NaSrP (P-62m, no. 189)
functional: GGA-PBE
volume: 26 Å³ per atom

ordered GaSb$_{0.25}$As$_{0.75}$ (P-43m, no. 215)
functional: GGA-PBE
remark: doubtful
volume: 25 Å³ per atom

Cs$_{2}$In$_{2}$Br$_{3}$F$_{3}$ (R3m, no. 160)
functional: PET-MAD-S 1.6 (machine-learned potential)
volume: 29 Å³ per atom

ordered Zr$_{0.5}$Ti$_{0.5}$Si (Pmc2$_{1}$, no. 26)
functional: SevenNet-0 (machine-learned potential)
volume: 16 Å³ per atom

W$_{2}$TiSnS$_{8}$ (C2/m, no. 12)
functional: r2SCAN+D3(BJ)
volume: 20 Å³ per atom

CdSiCS (P3m1)
functional: PET-OMAD-S (machine-learned potential)
volume: 15 Å³ per atom

orthorhombic InGaAl4P6 (C222, no. 21)
functional: GFN1-xTB (tight binding)
volume: 22 Å³ per atom

SrCd$_{2}$Sb$_{2}$ (P-3m1, no. 164)
functional: GGA-PBEsol
volume: 30 Å³ per atom
observed: volume = 30.04 Å³/atom (diffraction)

L12 Ni$_{3}$Fe (Pm-3m, no. 221)
functional: LDA
volume: 10 Å³ per atom
observed: volume = 11.14 Å³/atom (diffraction)

ZrTa$_{2}$C$_{3}$ (P-3m1, no. 164)
functional: MACE-MPA-0 (machine-learned potential)
volume: 12 Å³ per atom

Ca2ZnCdO4 (P-42m)
functional: MACE-MPA-0 (machine-learned potential)
volume: 16 Å³ per atom

chalcopyrite In$_{0.5}$Ga$_{0.5}$P (I-42d, no. 122)
functional: PET-OMat-S (machine-learned potential)
volume: 23 Å³ per atom

Tl$_{3}$Ga$_{3}$Se$_{5}$Te (Cm, no. 8)
functional: SevenNet-0+D3(BJ) (machine-learned potential)
volume: 29 Å³ per atom

rock-salt AlSb (Fm-3m)
functional: PET-OMat-S (machine-learned potential)
volume: 24 Å³ per atom
observed: AlSb (F-43m): volume = 28.86 Å³/atom (diffraction)

LaScAs$_{2}$O$_{8}$ (I-4m2, no. 119)
functional: GGA-PBE
volume: 14 Å³ per atom

Sn$_{2}$Ge$_{4}$TeSe$_{5}$ (P1, no. 1)
functional: SevenNet-l3i5 (machine-learned potential)
volume: 26 Å³ per atom

RuRh (P4/mmm)
functional: r²SCAN
volume: 14 Å³ per atom

zinc-blende GaP (F-43m)
functional: GGA-PBE
volume: 21 Å³ per atom
observed: volume = 20.24 Å³/atom (diffraction)

Li$_{16}$Ta$_{2}$P$_{8}$O (R-3, no. 148)
functional: GGA-PBEsol
volume: 16 Å³ per atom

Bi2Te3-type indium sesquitelluride
functional: PET-OMAD-S (machine-learned potential)
volume: 30 Å³ per atom
observed: In2Te3 (F-43m): volume = 35.18 Å³/atom (diffraction)

SnPtSSe3 (C2/m)
functional: LDA
volume: 21 Å³ per atom

Hf4Ni4SiGe3 (P-43m)
functional: MACE-MPA-0 (machine-learned potential)
volume: 17 Å³ per atom

HgSb$_{2}$O$_{6}$ (P-31m, no. 162)
functional: GGA-PBE
volume: 14 Å³ per atom

GaAl2PAs2 (I-4m2)
functional: GGA-PBE
volume: 23 Å³ per atom

ordered Cd$_{0.5}$Zn$_{0.5}$O (P3m1, no. 156)
functional: GGA-PBEsol
volume: 14 Å³ per atom

BiSbTe$_{3}$ (R3m, no. 160)
functional: PBE+D3(BJ)
volume: 33 Å³ per atom

MgZn$_{2}$O$_{3}$ (Cmc2$_{1}$, no. 36)
functional: SevenNet-0 (machine-learned potential)
volume: 12 Å³ per atom

YZnPO (R-3m, no. 166)
functional: GGA-PBEsol
volume: 16 Å³ per atom

IrRu3 (Imm2)
functional: GGA-PBEsol
volume: 13 Å³ per atom

InGaAl2O6 (Pm)
functional: MACE-MPA-0 (machine-learned potential)
volume: 11 Å³ per atom

ordered AlP$_{0.2}$Sb$_{0.6}$As$_{0.2}$ (Cm, no. 8)
functional: PET-OMat-S (machine-learned potential)
volume: 27 Å³ per atom

LaYRu$_{6}$Si$_{4}$ (P6/mmm, no. 191)
functional: PET-MAD-S 1.6 (machine-learned potential)
volume: 16 Å³ per atom